{"formula": "Co3Cr3Te2O16", "sg": "Cm, no. 8", "xc": "r2SCAN+U", "volume [Å³/atom]": 10.7}
{"formula": "orthorhombic Sb2Se3", "sg": "Pnma", "expt.": "volume = 27.09 Å³/atom (diffraction)", "xc": "revTPSS", "volume [Å³/atom]": 27.6}
{"formula": "Ca4RhSn", "sg": "C2/c, no. 15", "xc": "DFT-r2SCAN", "volume [Å³/atom]": 30.0}
{"formula": "Rb4NpO6", "sg": "R-3c, no. 167", "xc": "DFT-r2SCAN", "volume [Å³/atom]": 20.8}
{"formula": "cobalt triantimonide skutterudite", "expt.": "volume = 23.69 Å³/atom (diffraction)", "xc": "revTPSS", "volume [Å³/atom]": 22.7}
{"formula": "CeYCu2O2S2", "sg": "P4mm", "xc": "DFT-r2SCAN", "volume [Å³/atom]": 15.8}
{"formula": "La2Ag3", "sg": "Cmcm, no. 63", "xc": "DFT-r2SCAN", "volume [Å³/atom]": 26.4}
{"formula": "Mn(SO4)2 (manganese disulfate)", "sg": "P-1, no. 2", "xc": "r2SCAN+U+rVV10", "volume [Å³/atom]": 11.7}
{"formula": "La6Al2C", "sg": "Fm-3m, no. 225", "xc": "DFT-r2SCAN", "volume [Å³/atom]": 29.5}
{"formula": "NaBr2Cl6", "sg": "C2/c, no. 15", "xc": "r2SCAN+rVV10", "volume [Å³/atom]": 30.5}
{"formula": "Ca3Pt6Si2", "sg": "Im-3m", "xc": "DFT-r2SCAN", "volume [Å³/atom]": 18.8}
{"formula": "Zr2PtCu", "sg": "Amm2, no. 38", "xc": "DFT-r2SCAN", "volume [Å³/atom]": 18.4}
{"formula": "BiNp2N2", "sg": "I4/mmm, no. 139", "xc": "DFT-r2SCAN", "volume [Å³/atom]": 20.6}
{"formula": "Rb2CaPd3F12", "sg": "P-1, no. 2", "xc": "DFT-r2SCAN", "volume [Å³/atom]": 16.5}
{"formula": "Ba2Ni2In", "sg": "C2/m, no. 12", "xc": "r2SCAN+rVV10", "volume [Å³/atom]": 31.6}
{"formula": "Co3TeO8", "sg": "C2/m, no. 12", "xc": "r2SCAN+U+rVV10", "volume [Å³/atom]": 10.6}
{"formula": "URuSi", "sg": "Pnma, no. 62", "xc": "DFT-r2SCAN", "volume [Å³/atom]": 17.7}
{"formula": "Cs2N2F", "sg": "C2/m, no. 12", "xc": "r2SCAN+rVV10", "volume [Å³/atom]": 25.2}
{"formula": "Ba6Sn2P", "sg": "P21/c", "xc": "DFT-r2SCAN", "volume [Å³/atom]": 47.2}
{"formula": "Ba8PtS3I4", "sg": "R-3m, no. 166", "xc": "r2SCAN+rVV10", "volume [Å³/atom]": 37.7}
{"formula": "Li2MgPaS4", "sg": "I-4m2", "xc": "DFT-r2SCAN", "volume [Å³/atom]": 19.8}
{"formula": "Cd2Re2O7", "sg": "Fd-3m, no. 227", "expt.": "volume = 12.13 Å³/atom (diffraction)", "xc": "DFT-PBEsol", "volume [Å³/atom]": 12.2}
{"formula": "RbBaFeH6", "sg": "F-43m, no. 216", "xc": "DFT-r2SCAN", "volume [Å³/atom]": 14.4}
{"formula": "Rb8I3Cl4", "sg": "C2/m", "xc": "r2SCAN+rVV10", "volume [Å³/atom]": 44.7}
{"formula": "PtAuSbO6", "sg": "C2/c", "xc": "DFT-r2SCAN", "volume [Å³/atom]": 12.4}
{"formula": "Ba3Ag2", "sg": "R-3, no. 148", "xc": "DFT-r2SCAN", "volume [Å³/atom]": 41.2}
{"formula": "BaIrGe", "sg": "P4/nmm, no. 129", "xc": "r2SCAN+rVV10", "volume [Å³/atom]": 28.1}
{"formula": "LaAgSb2", "sg": "P4/nmm, no. 129", "xc": "revTPSS", "volume [Å³/atom]": 25.8}
{"formula": "marcasite-type RuSb2", "sg": "Pnnm", "expt.": "volume = 21.05 Å³/atom (diffraction)", "xc": "revTPSS", "volume [Å³/atom]": 21.0}
{"formula": "Ca6Si2N", "sg": "Fm-3m, no. 225", "xc": "DFT-r2SCAN", "volume [Å³/atom]": 24.6}
{"formula": "RbUS2", "sg": "R-3m, no. 166", "xc": "r2SCAN+rVV10", "volume [Å³/atom]": 28.2}
{"formula": "Ca8N5", "sg": "F-43m, no. 216", "xc": "DFT-r2SCAN", "volume [Å³/atom]": 20.4}